According to PBEsol, Ga2AlSb3 (Cm) has an atomic volume of 28.8 Å³/atom.
According to HSE06@PBE, Ga2Al2SnO8 (C2/m) (+2% biaxial strain in the (001) plane) has a theoretical electronic band gap of 4.32 eV.
At the LDA level, Ni2In-type SnMg₂ (remark: doubtful) shows a density of states within about 0.2 eV of the Fermi energy of 0.358 states/eV per atom.
At the LDA level, FeSb (P6₃/mmc, No. 194) (ferromagnetic) shows a magnetic moment per atom of 0.64 Bohr magnetons per atom.
At the PBEsol level, InGaCu₂O₄ (P3̄m1, No. 164) (remark: without LO-TO splitting) shows an ω_max(Γ) of 724 1/cm.
At the PBEsol level, Ti₂KCP (P4mm, No. 99) (biaxially strained by -2.25% in the (110) plane, cell otherwise fixed) (remark: without LO-TO splitting) shows an ω_max(Γ) of 625 1/cm.
According to PET-OMat-S (machine-learned potential), L10 NiFe (P4/mmm, No. 123) has an atomic volume of 11.2 Å³/atom. When it is measured, the volume is 11.49 Å³/atom (diffraction).
According to PBE, NbTaNa₂O₆ (R3, No. 146) (remark: doubtful) has a m_e* of 0.73 mₑ.
According to PET-MAD-S 1.6 (machine-learned potential), delafossite YCuO₂ (R3̄m, No. 166) has an atomic volume of 15.3 Å³/atom.
According to HSE06@PBE, a 2D form of MoSSe (remark: doubtful) has an ionization energy of 6.15 eV.
At the PET-MAD-S 1.6 (machine-learned potential) level, YRe2SiC (Cmcm) (+4.5% shear strain between [001] and [010]) shows an elastic strain energy of 8.131 meV per atom and a shear stress σ_s of 3.763 GPa.
At the rev-vdW-DF2 level, TiNiCl₆ (R3, No. 146) shows an atomic volume of 22.1 Å³/atom.
At the PBEsol level, BAlAsSb (Pmm2, No. 25) shows an atomic volume of 21.0 Å³/atom.
According to SevenNet-l3i5+D3(BJ) (machine-learned potential), AgCuBr2 (P3m1) has a ΔE_f of -0.34 eV atom⁻¹.
At the PBEsol+D3 level, Ga₂PAs (P3m1, No. 156) shows a theoretical direct band gap of 0.880 eV. Experiment gives GaP0.5As0.5 (alloy, F-43m) a smallest direct gap of 2.04 eV (polycrystal, 1e+17 carriers per cm³, 300 K, electroreflectance).
At the PBEsol level, LuF₃ (P3̄c1, No. 165) (remark: doubtful) shows a harmonic mean of the directional hole effective masses of 2.829 mₑ.